Calculated properties

With r²SCAN + spin-orbit coupling, we obtain for FeMn<sub>2</sub> in I4/mmm an anisotropy constant K of -3.03 MJ/m³ and an anisotropy energy E<sub>ani</sub> of -0.26 meV per magnetic atom. Calculations on ordered Cr<sub>2</sub>Ga<sub>0.5</sub>Al<sub>0.5</sub> in P4/mmm with r²SCAN yield a formation energy relative to the convex hull of 17 meV per atom. With r²SCAN+rVV10, we obtain for AgCuGeHgSe<sub>4</sub> in I-4 an rms vibrational amplitude of germanium in the c direction at 298 K of 0.107 Å, a r.m.s. amplitude of thermal vibration of Ge transverse to the c-axis at T = 298 K of 0.105 Å, an rms vibrational amplitude of selenium in the c direction at 298 K of 0.129 Å and a r.m.s. amplitude of thermal vibration of Se transverse to the c-axis at T = 298 K of 0.129 Å. With r²SCAN, we obtain for Fe5AlSi4 in P4/mmm a lowest plasmon excitation energy of 23.95 eV and an energy width ΔE of the hyperbolic window of 0.00 eV. With r²SCAN, we obtain for Au-197 Moessbauer spectrometry of Al<sub>7</sub>Au<sub>3</sub>Lu in R-3c a QS(Au) of -0.70 mm/s, a gold electric field gradient (V<sub>zz</sub>) of -6.01 ×10²¹ V/m² and an Au quadrupolar asymmetry parameter η<sub>Q</sub> of 0.78. Calculations on O replacing N in Mg<sub>3</sub>N<sub>2</sub> in Ia-3 (position 24d, fractional coordinates 0.28, 0, 0.25, growth limit with the lowest E<sub>form</sub> for this defect) with r²SCAN with HSE06 band edges (remark: further charges may be stable) yield a defect formation energy at the valence band maximum (q = +1) of -1.57 eV and a defect formation energy at the valence band maximum (q = 0) of 1.15 eV. Calculations on Sb replacing Sn in MgO<sub>5</sub>Sn<sub>2</sub> in Cmcm (at the allowed chemical potentials that minimize its formation energy) with r²SCAN with HSE06 band edges (remark: further charges may be stable) yield an E<sub>form</sub> (E<sub>F</sub> at midgap) of -0.88 eV. Calculations on Al<sub>2</sub>BaTe<sub>4</sub> in P4/nbm with HSE06 + spin-orbit coupling yield a relaxation-time-normalized electrical conductivity of the undoped crystal parallel to the a axis at 900 K of 1.6e-05 ×10¹⁸ per Ω m s and an undoped conductivity σ along lattice vector c divided by scattering time τ at 900 K of 2.1e-05 ×10¹⁸ per Ω m s. With rVV10, we obtain for α-Li2IrO3 in C2/m a calculated energy gap of 0.3 eV. Experiment gives Li2IrO3 (C2/m) a band gap of 0.34 eV (optical conductivity onset). With G0W0 and the Bethe-Salpeter equation, for the lowest exciton, which may be dark or indirect, we obtain for CsO<sub>3</sub>V in Pbcm (r²SCAN-relaxed geometry) a calculated optical gap of 3.23 eV. When CsO3V (Pbcm) is measured, the band gap is 3.1 eV (powder, 295 K, diffuse reflectance). With vdW-DF3-opt2, we obtain for Li in Im-3m a single-crystal elastic constant C33 of 15.0 GPa. With r²SCAN, we obtain for CaGePt<sub>2</sub> in Cmcm a platinum electric field gradient (V<sub>zz</sub>) of 14.9 ×10²¹ V/m² and a Pt quadrupolar asymmetry parameter η<sub>Q</sub> of 0.90. With r²SCAN, we obtain for Gd<sub>2</sub>O<sub>3</sub> in Ia-3 (T = 300 K) a median mean free path of heat carriers of 140 nm. With r²SCAN + spin-orbit coupling, we obtain for CaO<sub>6</sub>RhSr<sub>2</sub> in P2<sub>1</sub>/c a Rh orbital moment for magnetization along [1 0 0.57] of 0.010 μB and a Rh orbital moment for magnetization along [1 0 −0.59] of 0.010 μB. Calculations on PbS(110) [Fm-3m] deposited on Cu<sub>2</sub>O(110) [Pn-3m] with r²SCAN+rVV10 yield an interface dipole Δ of -0.52 eV. Calculations on Ba<sub>3</sub>LuO<sub>9</sub>Pd<sub>2</sub> in P6<sub>3</sub>/mmc with HSE06 yield a maximum absolute local magnetic moment on O (atomic-sphere integration) of 0.16 μB and a maximum absolute local magnetic moment on Pd (atomic-sphere integration) of 0.13 μB.